First-principles data

B2 VRu in Pm-3m; GGA-PBE; unit-cell parameter a 3.006 Å; theoretical density 9.296 g/cm3; average nearest-neighbour interatomic distance 2.603 Å; vs measured: a = 3 Å (diffraction)